1. MoTe6V2 in #12: DFT-LDA (remark: doubtful) density of electronic states g(E) within roughly 0.2 eV on either side of the Fermi level 0.429 states/eV per atom
2. CdPbSeTe in #156: HSE06@PBE calculated band-gap energy 1.2 eV
3. PbSnS2 in Amm2, +2% biaxial strain in the (001) plane: HSE (remark: doubtful: the k-points may have missed a band edge, or a crossing of bands) calculated smallest valence-to-conduction band gap at the same k-point 1.717 eV
4. Mo2Se8SnZr in #10, at p = 2 GPa: HSE calculated band-gap energy 0.0 eV
5. C3Nb4Ti in #194: LAK calculated band-gap energy 0.0 eV
6. CaGeS2 in #227: r²SCAN median optical transition energy 4.724 eV
7. BaNiPb3 in #107, in the BaPdPb3 lattice: HSE bulk modulus K 36 GPa
8. Zr6Ge2N in P-31m, +2% biaxial strain in the (11-20) plane: GGA-PBEsol cell volume per atom 20 Å3/atom
9. Co2CuHf4 in #166: r²SCAN formation energy from the elements -0.1 eV/atom
10. ZnSnCl6 in R-3: HSE calculated band-gap energy 3.2 eV
11. BiIn in #225: GGA-PBEsol density of electronic states g(E) within roughly 0.2 eV on either side of the Fermi level 0.636 states/eV per atom, avg. Fermi velocity v_F 11.00 10⁵ m/s
12. VIr4Pd3 in I4/mmm: DFT-LDA calculated band-gap energy 0.0 eV
13. C14H24N2NiO15P4 in #15, at p = 0.5 GPa: M08-SO largest atomic spin magnetic moment 1.734 μB
14. K3Ag2AuAs2 in C2/m: HSE calculated band-gap energy 1.5 eV
15. Eu2CN2Cl2 in C2/m: GGA-PBEsol formation energy from the elements -1.6 eV/atom
16. AgAu4Pd in #216: GGA-PBEsol density of electronic states g(E) within roughly 0.2 eV on either side of the Fermi level 0.329 states/eV per atom
17. CdIn2SiO6 in R3, +4.5% uniaxial strain along [0001], other dimensions held: evGW0@r2SCAN calculated band-gap energy 2.6 eV
18. CoFeGa2Ir2Zr2 in #115: GGA-PBEsol formation energy from the elements -0.6 eV/atom
19. Y2ScInN4 in Fmmm: r²SCAN formation energy from the elements -1.5 eV/atom
20. Co2Mn8PdPt in #12: GGA-PBEsol (remark: doubtful) net magnetization 0.0 μB per atom
21. Cl3CuK2 in #139: HSE density ρ 2.482 g/cc, average nearest-neighbor distance 2.562 Å, lattice constant a 4.454 Å, unit-cell parameter c 16.73 Å, average K-site bond length (6 nearest neighbors) 3.125 Å
22. CoMn2Ni in #187: HSE calculated band-gap energy 0.0 eV
23. Se2S in P1, -1.2% biaxial strain in the (001) plane: r2SCAN+rVV10 calculated band-gap energy 1.4 eV
24. alpha-AgGaO2 in #166: HSE lattice constant a 3.002 Å, unit-cell parameter c 18.57 Å, density ρ 7.202 g/cc, average nearest-neighbor distance 2.025 Å [measured: a = 2.989, c = 18.523 Å (3-layer polytype, powder XRD)]